{"formula": "Sr2MnO3(OH)", "sg": "P21", "xc": "r2SCAN+rVV10", "V/N [Å3/atom]": 12}
{"formula": "CoVO3", "sg": "Pna21", "xc": "r²SCAN", "V/N [Å3/atom]": 10}
{"formula": "fluorite-type AuGa2", "xc": "GGA-PBE", "V/N [Å3/atom]": 20, "experiment": "volume 18.57 Å³/atom (diffraction)"}
{"formula": "TaCo3B2", "sg": "P6/mmm", "xc": "r²SCAN", "V/N [Å3/atom]": 10}
{"formula": "LuMn5Bi6", "sg": "P-3m1", "xc": "r²SCAN", "V/N [Å3/atom]": 28}
{"formula": "Ca5Al2As2S5", "sg": "P3m1", "xc": "r²SCAN", "V/N [Å3/atom]": 23}
{"formula": "Cs2KAs", "sg": "P63/mmc", "xc": "GGA-PBE", "V/N [Å3/atom]": 60}
{"formula": "NaBa2Ta3O10", "sg": "I-4m2", "xc": "r²SCAN", "V/N [Å3/atom]": 15}
{"formula": "zircon-type PaGeO4", "xc": "r²SCAN", "V/N [Å3/atom]": 14}
{"formula": "CeRh3C", "sg": "Pm-3m", "xc": "r²SCAN", "V/N [Å3/atom]": 15}
{"formula": "K2NiPdF6", "sg": "Fm-3m", "xc": "r²SCAN", "V/N [Å3/atom]": 14}
{"formula": "K3GaAs2", "sg": "Ibam", "xc": "HSEsol", "V/N [Å3/atom]": 31}
{"formula": "LiGaO2", "sg": "Fd-3m", "xc": "r²SCAN", "V/N [Å3/atom]": 9, "experiment": "LiGaO2 (Pna21): volume 10.75 Å³/atom (diffraction)"}
{"formula": "alpha-CdCrO4", "xc": "r2SCAN+U", "V/N [Å3/atom]": 14, "experiment": "volume 14.29 Å³/atom (diffraction)"}
{"formula": "KCu(CN)2", "sg": "R-3m", "xc": "r²SCAN", "V/N [Å3/atom]": 19}
{"formula": "KTiVO5", "sg": "P21/c", "xc": "r2SCAN+rVV10", "V/N [Å3/atom]": 14}
{"formula": "Ti3OS", "sg": "Pnma", "case": "ISPIN = 1", "xc": "GGA-PBE", "V/N [Å3/atom]": 13}
{"formula": "InI", "sg": "Cmcm", "xc": "optB86b-vdW", "V/N [Å3/atom]": 36, "experiment": "volume 37.20 Å³/atom (diffraction)"}
{"formula": "Ca4Zr3Sb2F30", "sg": "C2/m", "xc": "PBE0", "V/N [Å3/atom]": 20}
{"formula": "CsRbMoO4", "sg": "P63mc", "xc": "GGA-PBE", "V/N [Å3/atom]": 26}
{"formula": "Mn5O8", "sg": "F-43m", "xc": "GGA-PBE", "V/N [Å3/atom]": 11, "experiment": "Mn5O8 (C2/m): volume 10.42 Å³/atom (diffraction)"}
{"formula": "Cu(OH)Cl", "sg": "P21/c", "xc": "r2SCAN+rVV10", "V/N [Å3/atom]": 13, "experiment": "volume 12.85 Å³/atom (diffraction)"}
{"formula": "Heusler Pd2MnSb", "sg": "Fm-3m", "xc": "r²SCAN", "V/N [Å3/atom]": 17, "experiment": "volume 16.57 Å³/atom (diffraction)"}
{"formula": "Li3(CN2)(N3)", "sg": "Cm", "xc": "r²SCAN", "V/N [Å3/atom]": 13}
{"formula": "ordered CsI0.8Cl0.2", "sg": "R-3m", "xc": "GGA-PBE", "V/N [Å3/atom]": 57}
{"formula": "NaSrSb", "sg": "P-62m", "xc": "BEEF-vdW", "V/N [Å3/atom]": 33}
{"formula": "KNiFeF6", "sg": "R-3m", "xc": "r2SCAN+U", "V/N [Å3/atom]": 14}
{"formula": "K2Zr(BO3)2", "sg": "R-3m", "xc": "r²SCAN", "V/N [Å3/atom]": 13, "experiment": "volume 12.83 Å³/atom (diffraction)"}
{"formula": "LiYTe2", "sg": "C2/m", "xc": "HSE", "V/N [Å3/atom]": 31}
{"formula": "AcUC2H", "sg": "Imma", "xc": "GGA-PBE", "V/N [Å3/atom]": 16}
{"formula": "NaNi3AlO5", "sg": "P2/m", "xc": "r²SCAN", "V/N [Å3/atom]": 9}
{"formula": "K2FeAuF6", "sg": "I4/mmm", "xc": "r2SCAN+U", "V/N [Å3/atom]": 17}